Calculated properties

## BeTe in F-43m
PBE results
remark: without LO-TO splitting
ω_max(Γ): 460 cm⁻¹
lab value: BeTe (F-43m): highest zone-centre phonon = 461 cm⁻¹ (film, Raman scattering)

## ordered Hf1.5Zr1.5N2O3 in #8, sheared by +1.5% between the [001] and [100] axes
MACE-MPA-0 (machine-learned potential) results
ΔE vs. the undeformed cell: 0.751 meV/atom
shear stress τ: 1.107 GPa